Simulation summary

According to DFT (r2SCAN), AgTiF6 (P-1) has a bulk modulus K of 20 GPa.
At the r2SCAN+rVV10 level, BiAgCs2 (Cmcm) shows a bulk modulus K of 15 GPa.
According to DFT (r2SCAN), FeHgCuS3 (C2) has a bulk modulus K of 72 GPa.
At the r2SCAN+U level, Mn2O5P (C2/c) shows a bulk modulus K of 131 GPa.
According to DFT (r2SCAN), thorium mononitride (ThN) (Pm-3m) has a bulk modulus K of 178 GPa. Experiment gives ThN (Fm-3m) a bulk modulus of 175 GPa (high-pressure X-ray diffraction).
According to r2SCAN+U, nickel(III) oxide (Ni2O3) (R-3c) has a bulk modulus K of 205 GPa.
According to DFT (r2SCAN), B2 CoFe has a bulk modulus K of 201 GPa. Experimentally, it has a bulk modulus of 188 GPa (300 K).
At the DFT (r2SCAN) level, NbMn2Si (Fm-3m) shows a bulk modulus K of 246 GPa.
At the r2SCAN+rVV10 level, SrPd2Bi (Pmmn) shows a bulk modulus K of 49 GPa.
According to DFT (r2SCAN), dicalcium silicate (Ca2SiO4) (Fd-3m) has a bulk modulus K of 150 GPa. In the lab, Ca2SiO4 (P21/c) shows a bulk modulus of 103 GPa (powder).
At the DFT (r2SCAN) level, Ti2Co3RhSn2 (Pn-3m) shows a bulk modulus K of 176 GPa.
At the DFT (r2SCAN) level, CrNb12O10 (I4mm) shows a bulk modulus K of 224 GPa.
According to r2SCAN+U, MnNiO3 (R3c) has a bulk modulus K of 213 GPa.
At the DFT (r2SCAN) level, trimanganese silicide (Mn3Si) (Pm-3n) shows a bulk modulus K of 81 GPa.
According to DFT (r2SCAN), AuCoMn4 (P42/mmc) has a bulk modulus K of 110 GPa.
According to r2SCAN+U, tetragonal bismuth cobaltite (P4mm) has a bulk modulus K of 89 GPa.
According to DFT (r2SCAN), Ga4Cu3Cr3V9SiC4 (R3) has a bulk modulus K of 189 GPa.
At the DFT (r2SCAN) level, Ti6Sc5Mg7S24 (P-3m1) shows a bulk modulus K of 78 GPa.
According to DFT (r2SCAN), Ir2Fe7 (P-3m1) has a bulk modulus K of 211 GPa.
At the DFT (r2SCAN) level, Mn2Cu (I4/mmm) shows a bulk modulus K of 106 GPa.
According to DFT (r2SCAN), Sn2SrSb2As4 (P3m1) has a bulk modulus K of 42 GPa.
At the r2SCAN+U level, SrNiSe2O8 (R-3) shows a bulk modulus K of 61 GPa.
According to DFT (r2SCAN), NbFeAgLiO5 (Pca21) has a bulk modulus K of 110 GPa.
At the DFT (r2SCAN) level, lithium phosphate (Li3PO4) (P-43n) shows a bulk modulus K of 76 GPa.